| Crystal | Symmetry | System | Functional | Atomic volume [Å³/atom] | observed |
|---|---|---|---|---|---|
| 1T-tin(IV) selenide | - | - | rev-vdW-DF2 | 26 | volume = 25.73 Å³/atom (diffraction) |
| Ag$_2$AlGaSe$_4$ | I$\bar{4}$, no. 82 | - | GGA-PBE | 26 | - |
| RuCo$_2$NiSi$_8$ | Pmmm, no. 47 | ε$_{biax}$ = +0.75% in the (001) plane | GFN1-xTB (tight binding) | 15 | - |
| NiZn | R-3m | started as CuPt type | GGA-PBE | 12 | NiZn (Pm-3m): volume = 12.30 Å³/atom (diffraction) |
| PbSi$_2$C$_2$Sn | P3m1, no. 156 | - | rev-vdW-DF2 | 17 | - |
| Si$_2$CGe | P3m1, no. 156 | uniaxially strained by +0.8% along [11$\bar{2}$0] | GGA-PBEsol | 15 | - |
| hexagonal-diamond Ge | P63/mmc | - | revPBE | 24 | Ge (Fd-3m): volume = 22.63 Å³/atom (diffraction) |
| Sr2HfTiO6 | Pmm2 | - | GGA-PBEsol | 13 | - |
| InAl$_2$GaAs$_3$Sb | P1, no. 1 | - | SevenNet-l3i5 (machine-learned potential) | 27 | - |
| Ba$_2$TiSnO$_6$ | P4/mmm, no. 123 | ε$_{biax}$ = +1.5% in the (001) plane | PET-OMat-S (machine-learned potential) | 14 | - |
| YRu$_3$Si$_2$ | P6/mmm, no. 191 | - | GGA-PBEsol | 16 | - |
| PbSiPAs | R3m, no. 160 | - | rev-vdW-DF2 | 23 | - |
| trigonal magnesium arsenide | - | ε$_{biax}$ = +2% in the (10$\bar{1}$0) plane | GGA-PBEsol | 22 | unstrained Mg3As2 (Pn-3m): volume = 22.70 Å³/atom (diffraction) |
| B2 MgAu | Pm$\bar{3}$m, no. 221 | ε$_{biax}$ = -1.5% in the (111) plane | revPBE+D3(BJ) | 16 | unstrained MgAu (Pm-3m): volume = 17.48 Å³/atom (diffraction) |
| Pt$_2$Zn$_3$ | P6$_3$/mmc, no. 194 | - | GGA-PBEsol | 17 | - |
| Cd$_4$S$_2$SeTe | Pm, no. 6 | at p = 1 GPa | PBE+D3(BJ) | 28 | - |